{"compound": "LuRu", "space_group": "Pm-3m, #221", "method": "optB88-vdW", "calculated band gap [eV]": 0.00}
{"compound": "carbon (C)", "space_group": "R-3m, #166", "system": "-1.2% biaxial strain in the (0001) plane", "method": "GFN1-xTB (tight binding)", "calculated band gap [eV]": 0.00, "lab value": "unstrained C (diamond, Fd-3m): band gap = 5.5 eV"}
{"compound": "zinc-blende ZnS", "method": "HSE06@PBE", "calculated band gap [eV]": 3.40, "lab value": "band gap = 3.6 eV (sphalerite, at Γ)"}
{"compound": "LiAg", "space_group": "P-6m2", "method": "DFT (PBE)", "calculated band gap [eV]": 0.00}
{"compound": "Si2As2O", "space_group": "Cmc21, #36", "method": "PBE0@PBE", "calculated band gap [eV]": 2.31}
{"compound": "hexagonal lanthanum trichloride", "space_group": "P63/m, #176", "method": "hybrid DFT (HSE06)", "calculated band gap [eV]": 5.71, "lab value": "optical gap = 6.53 eV (10 K, luminescence excitation spectrum)"}
{"compound": "Hf2TaC2N", "space_group": "P-3m1, #164", "method": "PW91", "calculated band gap [eV]": 0.00}
{"compound": "cubic boron monophosphide", "method": "PBE0", "calculated band gap [eV]": 2.75, "lab value": "band gap = 2.0 eV (300 K)"}
{"compound": "beta-SrCN2", "space_group": "R-3m", "system": "+0.8% biaxial strain in the (0001) plane", "method": "DFT (LDA)", "calculated band gap [eV]": 3.02}
{"compound": "MgZnSSe", "space_group": "Pmm2, #25", "system": "+1.6% biaxial strain in the (010) plane", "method": "DFT (PBEsol)", "calculated band gap [eV]": 1.86}
{"compound": "ScAuSi", "space_group": "F-43m, #216", "method": "DFT (PBEsol)", "calculated band gap [eV]": 0.40}
{"compound": "zirconium boride (ZrB2)", "space_group": "P6/mmm, #191", "system": "on the lattice of TiB2", "method": "DFT (LDA)", "calculated band gap [eV]": 0.00}
{"compound": "K", "space_group": "Im-3m", "method": "PBE+D3(BJ)", "calculated band gap [eV]": 0.00, "lab value": "band gap = 0 eV (a metal, no gap)"}
{"compound": "aluminium antimonide (AlSb)", "space_group": "F-43m, #216", "method": "HSE06@PBE", "calculated band gap [eV]": 1.73, "lab value": "band gap = 1.65 eV (zincblende)"}
{"compound": "tin(IV) oxide (SnO2)", "space_group": "P-3m1, #164", "method": "GW (G0W0 from PBE)", "calculated band gap [eV]": 3.21, "lab value": "SnO2 (P42/mnm): band gap = 3.3 eV (powder, diffuse-reflectance absorption edge)"}
{"compound": "zinc-blende GaP", "space_group": "F-43m", "system": "-0.8% biaxial strain in the (001) plane", "method": "GW (G0W0 from PBE)", "calculated band gap [eV]": 2.09, "lab value": "unstrained GaP (zincblende, F-43m): band gap = 2.25 eV (300 K)"}
{"compound": "rock-salt KCl", "space_group": "Fm-3m", "method": "HSE06@PBE", "calculated band gap [eV]": 6.59, "lab value": "band gap = 8.7 eV"}
{"compound": "fluorite-type lanthanum dihydride", "method": "DFT (PBEsol)", "calculated band gap [eV]": 0.00, "lab value": "band gap = 0 eV (a metal, no gap)"}
{"compound": "CaCdO2", "space_group": "P4/mmm, #123", "method": "PBE+D3", "calculated band gap [eV]": 0.44, "lab value": "Cd0.5Ca0.5O (alloy, Fm-3m): optical gap = 2.83 eV"}
{"compound": "B2 AlIr", "method": "DFT (LDA)", "calculated band gap [eV]": 0.00}
{"compound": "SnSi5", "space_group": "I-4m2", "system": "-1.5% biaxial strain in the (001) plane", "method": "B3LYP", "calculated band gap [eV]": 1.50}
{"compound": "PtAl", "space_group": "I41/amd, #141", "method": "DFT (PBEsol)", "calculated band gap [eV]": 0.00, "lab value": "PtAl (P213): band gap = 0 eV (a metal, no gap)"}
{"compound": "K2Te", "space_group": "Fm-3m", "system": "+2% biaxial strain in the (001) plane, other dimensions held", "method": "DFT (PBE)", "calculated band gap [eV]": 2.08}
{"compound": "BN", "space_group": "F-43m", "system": "-3% uniaxial strain along [110], other dimensions held", "method": "hybrid DFT (HSE06)", "calculated band gap [eV]": 5.58, "lab value": "unstrained BN (zincblende, F-43m): band gap = 6.4 eV (300 K)"}
{"compound": "GaAl2Sb2As", "space_group": "I-4m2, #119", "method": "HSE06@PBE", "calculated band gap [eV]": 1.08}
{"compound": "zinc indium selenide (ZnIn2Se4)", "space_group": "I-4, #82", "method": "mBJ", "calculated band gap [eV]": 1.97, "lab value": "band gap = 1.82 eV"}
{"compound": "Ba2CuO2Cl", "space_group": "R-3m", "system": "+0.5% uniaxial strain along [0001]", "method": "hybrid DFT (HSE06)", "calculated band gap [eV]": 3.95}
{"compound": "pyrite ferrous disulfide", "method": "DFT (PBE)", "calculated band gap [eV]": 0.41}
{"compound": "Ba3MgS4", "space_group": "Pm-3m, #221", "method": "DFT (PBE)", "calculated band gap [eV]": 0.66}
{"compound": "PtRu3", "space_group": "Pmmm, #47", "system": "on the lattice of PtCu3", "method": "PBEsol+SOC", "calculated band gap [eV]": 0.00}
{"compound": "ordered HgSe0.5Te0.5", "space_group": "P-4m2, #115", "method": "hybrid DFT (HSE06)", "calculated band gap [eV]": 0.00}
{"compound": "TaHf2N3", "space_group": "P-6m2, #187", "system": "on the lattice of TaNb2N3", "method": "DFT (LDA)", "calculated band gap [eV]": 0.00}